DFT results

| crystal | space group | case | functional | remark | result | expt. |
|---|---|---|---|---|---|---|
| spinel CuCr$_2$Te$_4$ | - | - | r2SCAN+rVV10 | - | formation energy from the elements -0.39 eV atom⁻¹ | - |
| LiCoF$_4$ | I4$_1$md, no. 109 | element: Co | r2SCAN+U+V | - | average Hubbard interaction ⟨U⟩ by the linear-response (LR) method at the r2SCAN level 4.58 eV; r2SCAN linear-response inter-site V averaged over the ligands 0.85 eV | - |
| Nb$_2$I$_2$Br$_5$Cl | P1, no. 1 | - | r²SCAN | - | crystal density 4.41 g/cm³; decomposition energy ΔE$_d$ (compound minus competing phases) 23 meV/atom; atomization energy per atom 3.33 eV atom⁻¹ | - |
| MgAgSn | F$\bar{4}$3m, no. 216 | - | r²SCAN | - | V/N 22.6 A^3/atom | - |
| CsFe$_2$Cl$_7$ | I4/mmm, no. 139 | - | r2SCAN+U+rVV10 | - | crystal density 3.42 g/cm³; decomposition energy ΔE$_d$ (compound minus competing phases) 132 meV/atom | - |
| Cs$_2$Ta$_4$O$_{11}$ | P3m1, no. 156 | - | PBEsol | - | crystal density 7.70 g/cm³ | - |
| MnFe$_2$Cl$_7$ | P$\bar{1}$, no. 2 | transition: Curie | r2SCAN+rVV10 fit to orders | - | Weiss constant from a fit to ordered spin states -189 K | - |
| GaTeCl | P3m1, no. 156 | - | r2SCAN+rVV10 | - | net spin moment 0.00 Bohr magnetons per atom | - |
| AlP3O9 | Pnma | - | r²SCAN | - | electronic part of the relative permittivity at the r²SCAN level 2.09 | - |
| OsO3 | Pm-3m | - | r²SCAN | - | bulk modulus B$_0$ 257 GPa | - |
| BaAg2GeSe4 | I222 | - | HSE06 | - | calculated direct gap E$_g$^dir 0.92 eV | band gap 1.57 eV (orthorhombic) |
| vanadium borate | P6$_3$22, no. 182 | - | PBE | - | largest atomic magnetic moment 1.60 Bohr magnetons; μ$_{0M}$ 0.50 T; abs(P(E$_F$)) 100 %; energy advantage of parallel spin alignment over the best alternative arrangement 14 meV per magnetic atom | VBO3 (R-3c): saturation moment per atom 0.362 μB (single crystal, static magnetisation) |
| La$_2$PI | R$\bar{3}$m, no. 166 | - | r2SCAN+rVV10 | - | V/N 31.0 A^3/atom | - |
| EuNiSi$_3$ | I4mm, no. 107 | - | r²SCAN | - | formation energy from the elements -0.58 eV atom⁻¹ | - |
| Be$_4$OI$_6$ | R3, no. 146 | - | DD-r2SCANH with spin-orbit coupling | - | calculated bandgap energy 5.50 eV | - |
| Mg3CdTe4 | P-43m | - | HSE06 | - | calculated bandgap energy 2.76 eV | Mg3CdTe4 (alloy, F-43m): band gap 2.8 eV (film) |
| PdSeS | P2$_1$, no. 4 | - | vdW-DF3-opt2 | - | V/N 20.4 A^3/atom | - |
| CsGeH3 | P21/m | - | G0W0@r2SCAN, before the exciton | - | calculated G₀W₀ quasiparticle gap (excitonic effects neglected) 4.41 eV | - |
| TiNi$_2$Al$_5$ | P4/mmm, no. 123 | - | r²SCAN | - | bulk modulus B$_0$ 135 GPa | - |
| NdThGeP | I$\bar{4}$m2, no. 119 | - | r2SCAN+rVV10 | 4f moments left out | net spin moment 0.00 Bohr magnetons per atom | - |
| SrP$_4$O$_{11}$ | P1, no. 1 | - | r²SCAN | - | net spin moment 0.00 Bohr magnetons per atom | - |
| Tl$_2$ZrSe$_3$ | P2$_1$/m, no. 11 | - | r2SCAN+rVV10 | - | V/N 27.9 A^3/atom | - |
| nitrogen dioxide | Im$\bar{3}$, no. 204 | - | r2SCAN+D4 | - | crystal density 1.44 g/cm³; decomposition energy ΔE$_d$ (compound minus competing phases) 34 meV/atom | NO2 (solid, Im-3): density 1.979 g/cm³ (78 K) |
| LaMgPTe | P6$_3$mc, no. 186 | - | r²SCAN | - | formation energy from the elements -1.35 eV atom⁻¹ | - |
| BaFe2O4·H2O | Cm | - | r2SCAN+rVV10 | - | crystal density 4.55 g/cm³; atomization energy per atom 4.93 eV atom⁻¹ | - |
| RbYbH$_3$ | Pm$\bar{3}$m, no. 221 | - | PBE | - | formation energy from the elements -0.33 eV atom⁻¹ | - |
| Ag2BaSnSe4 | I222, orthorhombic | - | r²SCAN | - | crystal density 5.71 g/cm³; decomposition energy ΔE$_d$ (compound minus competing phases) -33 meV/atom; atomization energy per atom 3.52 eV atom⁻¹ | density 5.941 g/cm³ (orthorhombic, calculated from X-ray cell) |
| NaMn$_2$AsTe | P4mm, no. 99 | - | r²SCAN | - | largest atomic magnetic moment 4.01 Bohr magnetons; μ$_{0M}$ 0.00 T; energy advantage of parallel spin alignment over the best alternative arrangement -420 meV per magnetic atom | - |
| cubic dicalcium stannide | - | - | r2SCANh | - | calculated bandgap energy 1.26 eV | Ca2Sn (PbCl2 type, Pnma): band gap 0.9 eV |
| LiCuSe | P4/nmm, no. 129 | - | HSE06 | - | calculated bandgap energy 2.01 eV | - |
| NiSbF$_8$ | C2/m, no. 12 | - | r2SCAN+U | - | largest atomic magnetic moment 1.03 Bohr magnetons; μ$_{0M}$ 0.09 T; energy advantage of parallel spin alignment over the best alternative arrangement -0.1 meV per magnetic atom | - |
| VTcCl6 | P-31m | - | r2SCAN+U+rVV10 | - | formation energy from the elements -1.24 eV atom⁻¹ | - |